HSE run on stannite ZnCu2SiTe4, +3% (110) biaxial strain, out-of-plane dimension fixed finished: theoretical lowest direct bandgap = 0.908 eV; vs experimental value: unstrained ZnCu2SiTe4 (stannite, I-42m): band gap 1.47 eV (300 K, direct)
HSE run on Sc3B2N5 (space group #119) finished: theoretical lowest direct bandgap = 1.872 eV
HSE run on In4CdP4Se (space group #160) finished: theoretical lowest direct bandgap = 1.239 eV
GW (G0W0 from r2SCAN) run on SnGeSi2O8 (space group #6) finished: theoretical lowest direct bandgap = 4.971 eV
r2SCAN50 run on La6O6SeS2 (space group #162) finished: theoretical lowest direct bandgap = 6.486 eV
r2SCAN0 run on Al2Cd3P4 (space group #15) finished: theoretical lowest direct bandgap = 2.641 eV
N12-SX run on PbCdF6 (space group #148), under an applied pressure of 6 GPa finished: theoretical lowest direct bandgap = 4.336 eV
HSE run on SiBi4Se7 (space group #164), (0001) plane strained biaxially by -1.5% finished: theoretical lowest direct bandgap = 0.832 eV
evGW0@PBEsol run on rhombohedral TaBiBa2O6 finished: theoretical lowest direct bandgap = 3.728 eV, median optical transition energy E_med = 8.095 eV; vs experimental value: TaBiBa2O6 (R-3): band gap 3.2 eV (film, 40 nm, optical absorption)
r²SCAN run on MgSr2O2I2 (space group #12) finished: theoretical lowest direct bandgap = 4.096 eV
r²SCAN run on chalcopyrite GaAgS2, +3.6% (100) biaxial strain, out-of-plane dimension fixed finished: theoretical lowest direct bandgap = 1.321 eV; vs experimental value: unstrained GaAgS2 (chalcopyrite, I-42d): band gap 2.73 eV (300 K)
LDA run on MgPbSSe (space group #160), under an applied pressure of 2 GPa finished: theoretical lowest direct bandgap = 0.987 eV
DD-RSH-CAM run on Ga2BN3 (space group Imm2), at 2.5 GPa finished: theoretical lowest direct bandgap = 4.684 eV
r²SCAN run on Y2Si2O7 (space group P21/m), +6.75% shear strain between [001] and [010] finished: theoretical lowest direct bandgap = 5.997 eV
HSE run on GaSc3In2N6 (space group #6) finished: theoretical lowest direct bandgap = 2.676 eV
WC run on Ne (space group #229) finished: theoretical lowest direct bandgap = 12.28 eV; vs experimental value: Ne (solid, Fm-3m): band gap 21.4 eV (between occupied and unoccupied single-particle bands)
r2SCAN0 run on BaHfBi2O8 (space group C2/m) finished: theoretical lowest direct bandgap = 3.175 eV
B3PW91 run on Lu3IrO6 (space group R-3), on the lattice of Sc3IrO6 finished: theoretical lowest direct bandgap = 4.446 eV
LDA run on C2N4O4S3 (space group #15) finished: theoretical lowest direct bandgap = 1.660 eV
HSE run on PbSrTi2O6 (space group P4/mmm), at 6 GPa finished: theoretical lowest direct bandgap = 3.375 eV
HSE06+D3 run on C8H4Sb2 (space group #14) finished: theoretical lowest direct bandgap = 1.426 eV
r²SCAN run on Ga5In2P6Sb (space group #160) finished: theoretical lowest direct bandgap = 0.287 eV
r²SCAN run on wurtzite-stannite SnZnCu2S4, (010) plane strained biaxially by -1.2% finished: theoretical lowest direct bandgap = 0.466 eV
GW (G0W0 from r2SCAN) run on Sc6InGaAl4N12 (space group Cm) finished: theoretical lowest direct bandgap = 3.581 eV